Simulation summary

Within HSE06 hybrid DFT, FeNi3 (I4/mmm, no. 139) is found to have a volume of 11.2 Å³ per atom. In experiments on FeNi3 (Pm-3m), the volume is 11.14 Å³/atom (diffraction).
Within DFT (PBEsol), Nb3Ga4 (Immm, no. 71) is found to have a volume of 16.1 Å³ per atom.
Zr2NbB6 (R-3m, no. 166) was studied in rMS-RPBEl, where its volume equals 9.9 Å³ per atom.
Within DFT (PBEsol), Fe3Co2Pt (P-3m1, no. 164) is found to have a volume of 11.9 Å³ per atom.
Ga4As3Bi (P-43m, no. 215) was studied in mBEEF, where its volume equals 25.3 Å³ per atom.
Within r2SCAN meta-GGA, YNiCu (Pmma) is found to have a volume of 17.7 Å³ per atom.
Within r2SCAN+SOC, Ta3Ru2CN4 (P3m1) is found to have a volume of 10.7 Å³ per atom.
Within DFT (PBEsol), MnCo3Al2 (P-3m1) (+3% uniaxial strain along [0001]) is found to have a volume of 11.4 Å³ per atom.
RbSeO2F (P2_1/m, no. 11) was studied in DFT (PBEsol), where its volume equals 20.0 Å³ per atom.
InAgO (Cmme, no. 67) was studied in DFT (PBEsol), where its volume equals 17.9 Å³ per atom.
VMnAl2 (P4/mmm) (-3% biaxial strain in the (001) plane) was studied in r2SCAN meta-GGA (remark: doubtful), where its volume equals 13.4 Å³ per atom.
PbZn4Te5 (R-3m) (at 3 GPa) was studied in DFT (PBEsol), where its volume equals 23.4 Å³ per atom.